DFT results

With r2SCAN, we obtain for the (211) surface of Ba2InNbO6 (Fm-3m) a surface energy σ of 1.30 J/m².
With r2SCAN, we obtain for Ge2 Lu2 O7 (P2<sub>1</sub>, #4) a volume per atom of 11.0 A^3/atom. Experiment gives Ge2 Lu2 O7 (P41212) a volume of 12.57 Å³/atom (diffraction).
With r2SCAN, we obtain for the (21-30) surface of Hf2Sn (P63/mmc) a surface energy σ of 1.50 J/m².
Calculations on ordered Mg<sub>0.5</sub>Zn<sub>0.5</sub>Ta<sub>2</sub>O<sub>6</sub> (Cmmm, #65) with HSE06 yield a volume per atom of 11.4 A^3/atom.
Calculations on the (061) facet of Hf1 In1 (Cmcm, #63) with r2SCAN yield an electron work function of 4.42 eV.
With r2SCAN, we obtain for B1 C1 Zr2 (R-3m, #166) a density of 6.14 g/cc, a decomposition energy (negative if stable) of 231 meV/atom, an atomization energy per atom of 7.02 eV per atom and a density of states at the Fermi energy of 0.44 per eV per atom.
Calculations on Ag3 O4 Re1 Se1 (P2<sub>1</sub>3, #198) with r2SCAN yield a volume per atom of 19.4 A^3/atom.
Calculations on S2 Sc2 Te1 (Immm, #71) with r2SCAN yield a modulus of rigidity of 33 GPa and an E-modulus of 83 GPa.
Calculations on the (110) surface of TaMo2O6 (P42nm) with r2SCAN+U yield an energy of adsorption E<sub>ad</sub> of H bound to an anion of -0.99 eV.
With r2SCAN, we obtain for the (100) facet of Al18 Ge1 Mg1 Mo9 Zn7 (P1, #1) an OH adsorption energy using the regularized-restored SCAN (r²SCAN) functional of -1.45 eV, a N<sub>2</sub> adsorption energy using the regularized-restored SCAN (r²SCAN) functional of -1.18 eV and a ΔE<sub>ad</sub>(OH) − ΔE<sub>ad</sub>(N<sub>2</sub>) from DFT with r²SCAN of -0.26 eV.
With PBEsol, we obtain for O2 Ti1 (C2/m, #12) a modulus of rigidity of 61 GPa and an E-modulus of 166 GPa. Experiment gives O2 Ti1 (rutile, P42/mnm) a shear modulus of 113.6 GPa (298 K) and a Young's modulus of 283 GPa (ceramic).
Calculations on F1 Ga1 H2 O2 (P2<sub>1</sub>/c, #14) with HSE06 yield a calculated E<sub>g</sub> (direct) of 6.17 eV.
Calculations on K3NaHf2Te6 (C2/m) with HSE06 yield a calculated band-gap energy of 1.77 eV.
With r2SCAN, we obtain for Hf2Ti2C3H (C2/m) a density of 8.92 g/cc, an atomization energy per atom of 6.85 eV per atom and a density of states at the Fermi energy of 0.283 per eV per atom.
Calculations on Br1 C8 Sc6 Ta3 (P6<sub>3</sub>/mmc, #194) with r2SCAN yield a density of 7.09 g/cc, a decomposition energy (negative if stable) of 36 meV/atom, an atomization energy per atom of 7.00 eV per atom and a density of states at the Fermi energy of 0.09 per eV per atom.
With r2SCAN+rVV10, we obtain for the (0001) facet of K1 Nd1 Se1 Te1 (R3m, #160) a surface energy σ of 0.53 J/m².